Simulation summary

When Ruddlesden–Popper Sr3Ti2O7 (I4/mmm) is calculated with DFT-HSE06, the Δn at 193 nm (HSE06 bands) is 0.186 and the refractive index n at 193 nm from the HSE06 band structure is 2.19.
When IrTaO4 (iridium tantalum oxide) (I4_1md) is calculated with DFT-HSE06, the net magnetization is 0.00 μB/atom.
When LiCd2InS4 (Cm) is calculated with DD-r2SCANH with spin-orbit coupling, the theoretical E_gap is 2.97 eV.
We ran r2SCAN+rVV10 on wurtzite MgS and found that its mass density is 2.08 g cm⁻³, its energy relative to competing phases is 49 meV/atom and its cohesion energy is 4.10 eV/atom. When MgS (Fm-3m) is measured, the density is 2.68 g/cm³ (pycnometry) and the cohesive energy is 185 kcal/mol (298 K).
When MgCdZn2Te4 (magnesium cadmium zinc telluride) (I-4) (temperature: 900, bands: hse06, carriers: holes, doping: 19) is calculated with strained cells' stresses (r2SCAN+rVV10), the longitudinal modulus used as AMSET input is 70 GPa.
When wurtz-stannite Cu2MgSiS4 is calculated with ensemble Monte Carlo (on r2SCAN's valleys corrected by HSE06), the electron ⟨v⟩ over the first 50 nm travelled at F = 100 kV/cm is 1.26 10⁷ cm/s and the electron vd (100 kV/cm) is 0.91 10⁷ cm/s.
When Ag4(SO4)Te (P2_13) is calculated with DFT-r2SCAN, the net magnetization is 0.00 μB/atom.
When BeZnSi2P4 (I-42m) is calculated with DFT-HSE06, the lattice thermal conductivity along the most conductive direction at room temperature from the Boltzmann transport equation with HSE06 is 51.21 W/mK and the increase in lattice thermal conductivity on isotopic purification at room temperature (HSE06) is 5.6 %.
We ran isotropic Eliashberg theory in r2SCAN on Ni7InAs2 (nickel indium arsenide) (I4/mmm) and found that its isotropic Eliashberg Tc (r2SCAN, SOC-corrected where applicable) is 0.0 K.
When Ni4O(PO4)2 (P2_1/c) is calculated with Boltzmann equation in r2SCAN+U, the off-diagonal share of the phonon thermal conductivity at room temperature in an r2SCAN+U BTE calculation is 17.39 % and the mean phonon Γ/ω at room temperature (r2SCAN+U BTE) is 2.17 %.
We ran G₀W₀@r2SCAN on NaInS2 (R-3m) and found that its Nv*K* (holes, G_0W_0) is 13.1, its G0W0 hole effective mass along the lightest direction is 0.64 mₑ, its G₀W₀ quasiparticle hole mass in the direction of largest mass is 4.80 mₑ, its assured hole complexity factor (G0W0) is 13.1 and its assured DOS mass md* for holes from G₀W₀ is 4.97 mₑ.
When K2ZnS2 (potassium zinc sulfide) (Ibam) is calculated with DFT-HSE06, the theoretical E_gap is 3.74 eV. Experimentally, it has a band gap of 3.9 eV (powder, diffuse reflectance).